Task: estimate the PBEsol result for ordered GaP0.2Sb0.8 (I-4, No. 82) (at 3 GPa).
Answer: calculated smallest direct gap 0.656 eV

Q: What does HSEsol+SOC give for ordered FrZn0.5Cd0.5As (P-6m2, No. 187) (+0.5% biaxial strain in the (0001) plane) (remark: doubtful: the gap is so narrow that the bands may be crossed or inverted)?
A: The calculated smallest direct gap is 0.053 eV.

Q: What does HSE06 give for 6H-Ba4Ta2O9 (P6_3/m, No. 176) (at 12 GPa)?
A: The calculated smallest direct gap is 5.362 eV.

Q: What does HSE06 give for Pb3S2Te (P6_3mc, No. 186)?
A: The calculated smallest direct gap is 2.162 eV.

Q: What does r2SCAN0 give for CI3F (Pnma, No. 62) (at 4.5 GPa)?
A: The calculated smallest direct gap is 3.476 eV.

Q: What does r2SCANh give for ScInO3 (Pmn2_1, No. 31) (on the lattice of YScO3)?
A: The calculated smallest direct gap is 3.466 eV.

Q: What does r2SCAN0 give for RbTlCu2H4 (F-43m)?
A: The calculated smallest direct gap is 3.197 eV.

Q: What does HSE06+D3(BJ) give for C6H14N4O4Te2 (P-1) (at 0.5 GPa)?
A: The calculated smallest direct gap is 2.673 eV.

Task: estimate the r2SCANh result for Mg4Sn3S7 (Imm2, No. 44) (at 0.5 GPa).
Answer: calculated smallest direct gap 1.207 eV

Q: What does GW (G0W0@r2SCAN) give for KBaP (F-43m, No. 216) (-1.2% biaxial strain in the (110) plane)?
A: The calculated smallest direct gap is 2.237 eV.

Q: What does TM give for HfSe3 (P21/m) (+1% uniaxial strain along [100])?
A: The calculated smallest direct gap is 0.722 eV.

Task: estimate the DD-RSH-CAM result for ordered Cd0.75Mg0.25S0.5Te0.5 (Pmm2, No. 25) (+1.6% biaxial strain in the (100) plane).
Answer: calculated smallest direct gap 1.788 eV

Q: What does optB88-vdW give for Pb2Cd2SnSe5 (P-1, No. 2) (at 2 GPa)?
A: The calculated smallest direct gap is 0.981 eV.

Q: What does r2SCAN give for TeS2 (tellurium disulfide) (P-3m1, No. 164)?
A: The calculated smallest direct gap is 0.555 eV.

Task: estimate the rMS-RPBEl result for ordered In0.3Ga0.3Al0.4P0.6As0.4 (Cm, No. 8) (on the lattice of In3Ga3Al4P6Sb4).
Answer: calculated smallest direct gap 0.657 eV

Q: What does PBEsol+D3(BJ) give for MgZn5S4Se2 (P3m1, No. 156) (at 4 GPa)?
A: The calculated smallest direct gap is 1.946 eV.

Task: estimate the SOGGA11-X result for ordered C2Se0.5S2.5 (Pc, No. 7) (at 2 GPa).
Answer: calculated smallest direct gap 3.175 eV

Q: What does evGW@r2SCAN give for Ba3In2As2P2 (Cm, No. 8) (-0.75% biaxial strain in the (001) plane)?
A: The calculated smallest direct gap is 1.080 eV.

Q: What does HSE06@PBE give for ordered Hf0.25Zr0.75S2 (C2/m, No. 12) (+3.6% shear strain between [010] and [100])?
A: The calculated smallest direct gap is 1.946 eV.

Task: estimate the PBEsol0 result for C5H3I2N (Fmm2, No. 42) (at 2 GPa).
Answer: calculated smallest direct gap 4.963 eV

Task: estimate the TASK result for LiIn5S4Se4 (P-42m, No. 111) (+2% uniaxial strain along [110]).
Answer: calculated smallest direct gap 2.298 eV

Q: What does M08-HX give for Ga3Se2S (P3m1)?
A: The calculated smallest direct gap is 4.592 eV.

Q: What does MS-PBEl give for SnHg3Se4 (I-42m) (+2% uniaxial strain along [100])?
A: The calculated smallest direct gap is 1.124 eV.

Task: estimate the HSE06 result for ordered Zn0.5Hg0.5S0.25Se0.75 (P3m1, No. 156) (+1.6% biaxial strain in the (0001) plane).
Answer: calculated smallest direct gap 0.807 eV, energy relative to the unstrained cell 3.815 meV/atom and mean in-plane stress, positive in tension 1.573 GPa

Experimentally, unstrained MgSiAs2 (I-42d) has an optical gap of 1.83 eV (at an unstated temperature).
Task: estimate the PBEsol+D3(BJ) result for chalcopyrite magnesium silicon arsenide (+2.25% shear strain between [100] and [001]).
Answer: calculated smallest direct gap 0.921 eV

Q: What does HSE06 give for Ag8SF6 (R-3, No. 148)?
A: The calculated smallest direct gap is 1.322 eV.

Q: What does PBEsol give for Be3CdZn3S7 (R3m, No. 160)?
A: The calculated smallest direct gap is 1.851 eV.

In experiments on ZnSe (zincblende, F-43m), the band gap is 2.82 eV (0 K).
Task: estimate the LDA result for ZnSe (zinc selenide) (R-3m, No. 166).
Answer: calculated smallest direct gap 1.557 eV

Q: What does r2SCAN give for BaZnGeS4 (P21/m)?
A: The calculated smallest direct gap is 2.284 eV.

Task: estimate the r2SCAN result for SrAg2SnS4 (I222, No. 23) (-2.4% uniaxial strain along [010], other dimensions held).
Answer: calculated smallest direct gap 1.147 eV

Task: estimate the HSE06+D3 result for C10H10Br6IN2P (C2/m) (at 1 GPa).
Answer: calculated smallest direct gap 1.677 eV

Q: What does HSE06 give for CaCd2S3 (C2/m, No. 12) (on the lattice of CaMg2S3)?
A: The calculated smallest direct gap is 2.858 eV, the hole mass (harmonic mean over directions) is 0.438 m_e, the shear modulus (Hill average) is 44.07 GPa, the Young's modulus (Hill average) is 116.2 GPa, the Poisson's ratio (Hill average) is 0.319 and the longitudinal speed of sound in a polycrystal is 5.664 km/s.